PBEsol+SOC predicts that orthorhombic ScZr2Cu3Al3 (Amm2, #38) has a ΔEf of -0.46 eV per atom.
r2SCAN predicts that K4LiCuAsSb (Cm) has a ΔEf of -0.53 eV per atom.
HSE06 gives rhombohedral HfZn3Ga3 (R-3m, #166) ((0001) plane strained biaxially by -1.5%) an electronic density of states near the Fermi level (within about 0.2 eV) of 0.212 states/eV per atom, a strain energy of 5.815 meV atom⁻¹ and a ⟨σ∥⟩ (tension positive) of -3.590 GPa.
r2SCAN predicts that rhombohedral W4Mo3 (R-3m, #166) ((0001) plane strained biaxially by +1.2%) has a cell volume per atom of 16.0 Å³ per atom.
LDA gives Mn3FeAl4 (P4/mmm) (-4.5% uniaxial strain along [001]) a net spin moment of 0.73 Bohr magnetons per atom.
When MnNiSi (Pnma) is measured, the net moment is 0.873 μB/atom. HSE06 predicts that Ni2In-type MnNiSi has a net spin moment of 1.28 Bohr magnetons per atom.
HSE06 predicts that orthorhombic In3GaSb4 (I2_12_12_1, #24) (remark: doubtful: it includes the strain energy of another functional's geometry) has an energy difference ΔE with respect to the P-4m2 ordered configuration of -4.630 meV atom⁻¹.
PBEsol gives orthorhombic CoPdNi (Imm2, #44) ((001) plane strained biaxially by -1.6%) a lattice constant a of 2.548 angstrom, a b lattice parameter of 3.481 angstrom, a unit-cell parameter c of 7.927 angstrom, a calculated density of 10.58 g cm⁻³, an average nearest-neighbor distance of 2.481 angstrom and a shortest center-to-vertex distance in the Co coordination polyhedron of 2.448 angstrom.
WC predicts that cubic EuPd5 (F-43m, #216) has an electronic density of states near the Fermi level (within about 0.2 eV) of 2.453 states/eV per atom, a spin polarization P close to the Fermi level of 70.27 % and a largest atomic spin magnetic moment of 6.494 μB.
LDA predicts that cubic Ga4PBi3 (P-43m, #215) has a ΔEf of -0.02 eV per atom.
MS-B86bl predicts that cubic ScTaMoIr (F-43m, #216) has a cell volume per atom of 16.5 Å³ per atom.
Experimentally, NbC (Fm-3m) has a zone-centre TO phonon of 17 THz (zone-centre optical mode, TO and LO not distinguished). r2SCAN gives rock-salt niobium carbide (Fm-3m, #225) (remark: doubtful; without LO-TO splitting) a highest-frequency Γ mode without LO–TO splitting of 511 1/cm.
r2SCAN+rVV10 gives rhombohedral Sn3Te4 (R-3m, #166) ((0001) plane strained biaxially by +1.5%) a cell volume per atom of 33.4 Å³ per atom.
PET-OMat-S (machine-learned potential) gives TaV3Pd4 (Pmm2) (remark: without LO-TO splitting) a highest-frequency Γ mode without LO–TO splitting of 276 1/cm.
HSE06 predicts that SnSi3Se8 (C2) has a lattice constant a of 8.504 angstrom, a b lattice parameter of 9.376 angstrom, a unit-cell parameter c of 8.534 angstrom, a calculated density of 4.074 g cm⁻³, an average nearest-neighbor distance of 2.301 angstrom and a β angle of the conventional unit cell of 90.09 deg.
r2SCAN predicts that tetragonal TaAuCu (P4/nmm, #129) has a cell volume per atom of 15.9 Å³ per atom.
PBEsol+DMFT predicts that hexagonal chromium(II) sulfide (P6_3/mmc, #194) ((0001) plane strained biaxially by -1.2%) has a calculated band-gap energy of 0.00 eV.
PET-OMat-S (machine-learned potential) gives tetragonal Ir2NbGe2 (I4/mmm, #139) a ΔEf of -0.07 eV per atom.
LMBJ gives tetragonal LiAgSr2Te2F2 (P-4m2, #115) a me* of 0.36 m0.
B1WC predicts that orthorhombic Ga2AlN2P (Imm2, #44) ((010) plane strained biaxially by +0.5%) has an onset energy of strong light absorption (abs. coeff. 10/μm) of 3.829 eV, a reflectivity R(λ = 589 nm) of 20.55 %, a 589 nm refractive index of 2.659, an absorption index k at 589 nm of 0.021, a 193 nm refractive index of 2.887 and an absorption index k at 193 nm of 1.877.
MACE-MPA-0 (machine-learned potential) gives orthorhombic Ga2SiSe (Pmm2, #25) an energy difference ΔE with respect to the I-42d ordered configuration of -2.708 meV atom⁻¹.
TASK gives rhombohedral Ba2TlNbO6 (R-3, #148) (uniaxially strained by +1.6% along [0001]) a calculated Eg^dir of 3.153 eV.
G0W0+BSE predicts that ZrAs2O6F2 (P-3m1) (-1.2% uniaxial strain along [0001]) has a binding energy of the first direct exciton of 1.308 eV, a first bright exciton energy EX of 6.551 eV and a BSE refractive index at 589 nm of 1.703.
r2SCAN+D3(BJ) predicts that trigonal MoReS4 (P-3m1, #164) (at a pressure of 1.5 GPa) has an electronic density of states near the Fermi level (within about 0.4 eV) of 0.513 states/eV per atom.